Computed values

Crystal; Space group; System; Method; Remark; Result; measured
Ba2ZrTiO6; Fm-3m; at 2.5 GPa; r²SCAN; doubtful; harmonic mean of the directional hole effective masses 1.233 mₑ; -
Ca3Mg2; P4/mbm; -; PBE; -; atomic volume 34.8 Å³ per atom; -
Pb2OS; R-3m; -; PBEsol; -; enthalpy of formation -0.73 eV/atom; -
HfO2; P42/nmc; -0.5% uniaxial strain along [001]; PBE; -; "strain energy 0.303 meV per atom; uniaxial stress (tension positive) -1.372 GPa"; -
SiTe2; I-42d; -; PBEsol; -; harmonic mean of the directional hole effective masses 0.342 mₑ; -
Li2TaNbO6; C2; -; PBEsol; -; atomic volume 11.9 Å³ per atom; -
orthorhombic tridymite (SiO2); C2221; +1.5% biaxial strain in the (001) plane; non-SCC DFTB (tight binding); -; atomic volume 14.3 Å³ per atom; unstrained SiO2 (C2221): volume 15.08 Å³/atom (diffraction)
RbMgInP2; P-4m2; -; PBEsol; -; atomic volume 30.2 Å³ per atom; -
V2CrAu; P4/mmm; -; MACE-MPA-0 (machine-learned potential); doubtful: it relaxed to a cell whose proportions differ from the given one's by over 8%; "elastic stiffness constant C44 17.67 GPa; polycrystalline Poisson's ratio ν (Hill average) 0.406; aggregate compressional wave velocity V_P 4.289 km s⁻¹; shear sound speed (polycrystalline) 1.707 km s⁻¹; Debye temperature (elastic) 238.4 K"; -
Ba2LaNbO6; C2/m; (001)-plane biaxial strain: -2.4%; PBE; doubtful; average electron effective mass 0.80 mₑ; -
Y4PTe3; Pm-3m; -; SevenNet-l3i5 (machine-learned potential); -; "shear modulus (VRH average) 23.41 GPa; E_VRH 62.72 GPa; elastic stiffness constant C11 149.5 GPa; elastic stiffness constant C12 22.99 GPa; elastic stiffness constant C44 10.22 GPa"; -
Sn3ZrS4Se4; P-3m1; -; PET-OMAD-S+D3(BJ) (machine-learned potential); -; "elastic stiffness constant C44 15.63 GPa; polycrystalline Poisson's ratio ν (Hill average) 0.260"; -
WTe2; -; sheet, +3% uniaxial strain along a shortest lattice vector, other dimensions held; WC; -; harmonic mean of the directional hole effective masses 0.397 mₑ; -
AgHgAsS3; Cc; -; HSE06@PBE; -; calculated band-gap energy 2.06 eV; band gap 1.9 eV (powder)
orthorhombic LaCrO3; -; FM spin arrangement; PBE; -; atomic volume 12.0 Å³ per atom; LaCrO3 (Pnma): volume 11.76 Å³/atom (293 K, diffraction)
Sr3ZrTi2O9; P-3m1; -1.5% uniaxial strain along [0001]; rigid-ion Morse (force field); -; atomic volume 12.7 Å³ per atom; -